{"compound": "LuInS2", "space_group": "R-3m", "method": "optB86b-vdW", "density ρ [g/cc]": 6.07, "ΔE vs. competing phases [meV per atom]": 4}
{"compound": "LiAlO2", "space_group": "Pna21", "method": "r²SCAN", "V/N [Å³/atom]": 10.1, "observed": "LiAlO2 (P41212): volume = 10.43 Å³/atom (345 K, diffraction)"}